{"formula": "Sc2Te3", "sg": "C2/c", "experiment": "Sc2Te3 (Fddd): volume = 29.41 Å³/atom (298 K, diffraction)", "xc": "GGA-PBEsol", "volume [Å³ per atom]": 25.0}
{"formula": "intermetallic TaWAl6", "sg": "No. 123", "xc": "GGA-PBE", "remark": "doubtful: it includes the strain energy of another functional's geometry", "formation energy [eV per atom]": -0.21}
{"formula": "CaSSbY", "sg": "No. 123", "xc": "SevenNet-0 (machine-learned potential)", "formation energy [eV per atom]": -1.51}
{"formula": "KLuTi2O6 (potassium lutetium titanium oxide)", "sg": "No. 38", "xc": "MACE-MPA-0 (machine-learned potential)", "formation energy [eV per atom]": -3.12}
{"formula": "Be2ClInN2", "sg": "No. 187", "xc": "GW (G0W0@LDA)", "theoretical band gap [eV]": 2.49}
{"formula": "ordered BaS0.5Te0.5", "sg": "No. 166", "case": "-0.75% biaxial strain in the (0001) plane", "xc": "HSE06@PBE", "theoretical smallest direct gap [eV]": 2.635}
{"formula": "CoAl3", "sg": "P42/mnm", "xc": "WC", "density of states within about 0.4 eV of the Fermi level [states/eV per atom]": 0.315}
{"formula": "cadmium metaarsenate (CdAs2O6)", "sg": "No. 162", "experiment": "volume = 10.91 Å³/atom (293 K, diffraction)", "xc": "GGA-PBEsol", "volume [Å³ per atom]": 11.4}
{"formula": "CdFeO2 (cadmium iron oxide)", "sg": "No. 123", "xc": "GGA-PBEsol", "bulk modulus [GPa]": 164}
{"formula": "Br2CaH2K2", "sg": "No. 123", "xc": "r²SCAN+D3(BJ)", "lattice constant a [Å]": 4.510, "lattice constant c [Å]": 9.772, "density [g/cm³]": 2.340, "mean distance to the nearest neighbour [Å]": 2.693}
{"formula": "CuInBr4 (copper indium bromide)", "sg": "No. 10", "xc": "PBE+D3(BJ)", "volume [Å³ per atom]": 26.6}
{"formula": "Hf3CoNiSi3", "sg": "Amm2", "case": "+0.8% biaxial strain in the (001) plane", "xc": "GGA-PBE", "density of states within about 0.4 eV of the Fermi level [states/eV per atom]": 0.623, "energy relative to the unstrained cell [meV/atom]": 1.652, "mean in-plane stress, positive in tension [GPa]": 1.977}
{"formula": "face-centered cubic gold", "experiment": "volume = 16.96 Å³/atom (diffraction)", "xc": "GGA-PBE", "volume [Å³ per atom]": 17.9}
{"formula": "SbVTe4", "sg": "Pmn21", "case": "-1% biaxial strain in the (001) plane", "xc": "PBE+D3(BJ)", "lattice constant a [Å]": 3.571, "lattice constant b [Å]": 6.379, "lattice constant c [Å]": 13.73, "density [g/cm³]": 7.252, "mean distance to the nearest neighbour [Å]": 2.772, "shortest distance from Te to its first shell of neighbours [Å]": 2.699}
{"formula": "β-germanium(IV) nitride", "case": "started as P63", "xc": "HSE06@PBE", "theoretical smallest direct gap [eV]": 3.611}
{"formula": "Mn2O7SiTe", "sg": "No. 8", "xc": "GGA-PBEsol", "mean distance from the Te site to its 5 nearest neighbours [Å]": 2.122}